* BN [P-6m2]: HSE06@PBE calculated band gap E_g 5.6 eV [experimental value: optical gap = 6.04 eV (deep-UV cryogenic micro-photoluminescence of the exciton)]
* ordered AlTe₀.₅Se₀.₅ [Cm]: r²SCAN+rVV10 calculated band gap E_g 1.2 eV
* zinc-blende SiGe [F-43m], at 6 GPa: LDA calculated band gap E_g 0.3 eV [experimental value: Si0.5Ge0.5 (alloy, amorphous): optical gap = 1.45 eV (film, hydrogenated a-Si,Ge:H, about 50 at.% Ge, glow discharge, Tauc plot)]
* BaMgMoWO8 [I-4]: HSE calculated band gap E_g 4.7 eV
* CuZr [Cm], under biaxial strain of -1.2% in the (100) plane: GGA-PBEsol calculated band gap E_g 0.0 eV
* GaB₅N₃As₃ [P-6m2]: HSE06@PBE calculated band gap E_g 0.7 eV
* HfZr2TiSi4 [Pmm2]: LAK calculated band gap E_g 0.0 eV
* NbW2Mo [Cmm2], -3% biaxial strain in the (010) plane, other dimensions held: GGA-PBEsol calculated band gap E_g 0.0 eV
* ordered GeSe₀.₅Te₀.₅ [R-3m]: HSE06@PBE calculated band gap E_g 0.4 eV
* ZrSiO₄ [Cmmm]: GW (G₀W₀@PBE) calculated band gap E_g 3.2 eV [experimental value: ZrSiO4 (I41/amd): band gap = 7.1 eV (estimate from synchrotron-excited luminescence spectra)]
* Y₂Al₃BN₆ [Cm], P = 6 GPa: HSEsol calculated band gap E_g 3.2 eV
* ZrSi₂O₆ [C2]: RPBE calculated band gap E_g 5.3 eV
* FeSi [F-43m]: r²SCAN calculated band gap E_g 0.0 eV [experimental value: FeSi (cubic, P213): band gap = 0.06 eV (approximate, below 100 K; gap closes at higher temperature)]
* GeO₂ [I4₁/amd]: GGA-PBEsol calculated band gap E_g 2.4 eV [experimental value: GeO2 (rutile, P42/mnm): band gap = 4.68 eV (10 K, optical absorption)]
* ordered W₀.₅Mo₀.₅Te₁.₂₅S₀.₂₅Se₀.₅ [Cm], under biaxial strain of +1.2% in the (100) plane: rVV10 calculated band gap E_g 0.5 eV
* Sn₂SbVO₆ [Pmm2], constrained to the Sn₂SbNbO₆ lattice: GGA-PBE calculated band gap E_g 0.0 eV